Simulation summary

| Formula | Space group | System | Functional | Remark | Result | experiment |
|---|---|---|---|---|---|---|
| monoclinic CaP₃ | C2/m, No. 12 | - | AFQMC | - | cohesive energy 3.767 eV per atom | - |
| cubic V₄SiS₈ | F4̄3m, No. 216 | at the lattice parameters of V₄SiSe₈ | DFT-PBEsol | - | lowest optical-branch frequency at the BZ center (negative for an imaginary mode) -65.07 cm^-1 | - |
| rhombohedral LaNiCuGa | R3m, No. 160 | uniaxially strained by +3% along [11̄00] | HSE03 | - | calculated energy gap 0.00 eV | - |
| tetragonal Mg₄CuTl | I422, No. 97 | - | DFT-HSE06 | - | bulk modulus B_0 47 GPa | - |
| orthorhombic Ga₂S₃ | Imm2, No. 44 | - | DFT-PBEsol | without LO-TO splitting | highest optical phonon frequency at Γ 393 cm^-1 | Ga2S3 (Cc): highest zone-centre phonon 411 cm⁻¹ (powder, infrared spectroscopy) |
| ZnAl2Se4 | P-42m | +1.5% uniaxial strain along [110], other dimensions held | DFT-HSE06 | doubtful: the differences between the cells may be largely numerical noise or rounding | calculated smallest valence-to-conduction band gap at the same k-point 2.917 eV | unstrained ZnAl2Se4 (I-4): band gap 3.68 eV (single crystal, 10 K, direct, from A exciton series limit, E\|\|c, excitonic reflection spectra) |
| cubic Hf₂MoPt | Fm3̄m, No. 225 | - | DFT-r2SCAN | - | electron-phonon resistivity at 300 K 13.0 micro-ohm cm | - |
| alpha-W₂C | P3̄m1, No. 164 | - | DFT-r2SCAN | - | mass density 16.83 g/cm³; ⟨d_NN⟩ 2.121 Å; a 3.048 Å; lattice parameter c 4.655 Å; average of the 3 shortest interatomic distances from the W site 2.121 Å | density 17.2 g/cm³ (Mo2C type, pycnometer), a = 2.98, c = 4.71 Å (Cd(OH)2 type, electron diffraction) |
| cubic YPdAs | F4̄3m, No. 216 | - | EV93 | - | signed birefringence (n_ε − n_ω) 0.000 | - |
| tetragonal Sc₄MgAg | P4/mmm, No. 123 | - | DFT-HSE06 | doubtful: it includes the strain energy of another functional's geometry | formation energy -0.07 eV per atom | - |
| cubic NaScOsH₆ | F4̄3m, No. 216 | at the lattice parameters of NaLaOsH₆ | DFT-r2SCAN | - | ⟨d_NN⟩ 1.913 Å; average of the 12 shortest interatomic distances from the Sc site 2.593 Å | - |
| orthorhombic Ta₃AsP₂ | Fdd2, No. 43 | - | DFT-HSE06 | - | calculated energy gap 0.00 eV | - |
| orthorhombic GaSe | Pnnm, No. 58 | - | PET-MAD-S 1.6 (machine-learned potential) | - | volume per atom 26.6 A^3/atom | GaSe (P63/mmc): volume 24.24 Å³/atom (diffraction) |
| BN | P-6m2 | -4.5% uniaxial strain along [1-100], other dimensions held | rev-vdW-DF2 | - | lowest optical-branch frequency at the BZ center (negative for an imaginary mode) 44.30 cm^-1 | - |
| orthorhombic PbSn | Pmna, No. 53 | - | HISS | - | volume per atom 37.5 A^3/atom | - |
| hexagonal TiTaAlC | P6̄m2, No. 187 | - | DFT-r2SCAN | - | phonon-limited basal-plane resistivity at 300 K 17.31 micro-ohm cm; ρ_c (phonon-limited, 300 K) 34.67 micro-ohm cm; electron-phonon coupling parameter 0.211; electron MFP at 300 K 10.31 nm | - |
| hexagonal Ti₂Se | P6₃/mmc, No. 194 | under biaxial strain of -2.4% in the (0001) plane | SevenNet-l3i5 (machine-learned potential) | - | lowest optical-branch frequency at the BZ center (negative for an imaginary mode) 83.50 cm^-1 | - |
| tetragonal Hf₂AgCu | P4mm, No. 99 | - | PET-MAD-S 1.6 (machine-learned potential) | - | volume per atom 18.0 A^3/atom | - |
| trigonal Hf₂SnS₆ | P3̄m1, No. 164 | P = 0.5 GPa | HSE06+D3 | - | volume per atom 22.4 A^3/atom | - |
| C11b Cr₂Al | I4/mmm, No. 139 | uniaxially strained by +2% along [100] | DFT-PBEsol | - | lowest optical-branch frequency at the BZ center (negative for an imaginary mode) 214.6 cm^-1 | - |
| tetragonal SrAgZn | P4/nmm, No. 129 | at the lattice parameters of SrPtZn | optB88-vdW | - | near-Fermi-level density of states (DOS, window half-width ≈ 0.2 eV) 0.559 states/eV per atom | - |
| tetragonal CsRbGeCl₄ | I4mm, No. 107 | uniaxially strained by +2% along [110] | DFT-PBEsol | - | volume per atom 32.0 A^3/atom | - |
| tetragonal Ba₂TlSbO₆ | I4/m, No. 87 | - | SevenNet-0 (machine-learned potential) | doubtful: the cell is unstable against strain in DFT | elastic tensor component C44 36.38 GPa; ν (Hill average) 0.334 | - |
| orthorhombic TcPd₂PtO₆ | Cmmm, No. 65 | - | r²SCAN+rVV10 | - | near-Fermi-level density of states (DOS, window half-width ≈ 0.2 eV) 0.572 states/eV per atom | - |